Calculated properties

Formula, Symmetry, System, Theory, Remark, Volume per atom [Å^3/atom], measured
Ta2WGe3, Cmcm, -, PET-OMat-S (machine-learned potential), -, 17.5, -
In2GaAl2N5, R3m, -, rVV10, -, 13.2, -
ZrTi3Si3Ge, Pm, -0.8% biaxial strain in the (001) plane, DFT (PBEsol), -, 15.4, -
ordered Si0.5Ge0.25Sn0.25, "R3m, #160", biaxially strained by -1.5% in the (10-10) plane, PET-MAD-S 1.6 (machine-learned potential), -, 23.7, -
AlYSc3N5, "R3m, #160", -, DFT (PBE), -, 11.5, -
Ta2HfO6, "I4/mmm, #139", -, MACE-MPA-0 (machine-learned potential), -, 10.6, -
SnSrS3, "R3m, #160", at a pressure of 1 GPa, PET-OMat-S (machine-learned potential), -, 24.0, -
Ga2S3, "R-3c, #167", biaxially strained by +1.2% in the (0001) plane, DFT (PBE), -, 19.0, "unstrained Ga2S3 (Cc): volume = 21.34 Å³/atom (294 K, diffraction)"
Ni6PtMn, "P4/mmm, #123", -, DFT (PBEsol), -, 11.3, -
ordered Sn0.5Ge0.5Se, "Pmc21, #26", uniaxially strained by +2% along [100], rev-vdW-DF2, -, 25.4, -
β-Si3N4, -, uniaxially strained by -1.6% along [0001], DFT (PBE), -, 10.5, "unstrained Si3N4 (P63/m): volume = 10.40 Å³/atom (295 K, diffraction)"
ordered CdSe0.5Te0.5, "P-4m2, #115", -, Stillinger-Weber (force field), -, 30.7, -
matlockite-type BiOCl, -, uniaxially strained by +1.5% along [110], MACE-MPA-0+D3(BJ) (machine-learned potential), -, 18.6, unstrained BiOCl (P4/nmm): volume = 18.59 Å³/atom (diffraction)
CuPt-ordered In0.5Ga0.5P, "R3m, #160", biaxially strained by -3.6% in the (10-10) plane, DFT (PBE), -, 22.5, -
Bi, P4/nmm, -, r2SCAN+D3(BJ), doubtful, 33.8, Bi (R-3m): volume = 35.38 Å³/atom (diffraction)
TaZr4C5, "I4/mmm, #139", -, SevenNet-0 (machine-learned potential), -, 12.7, -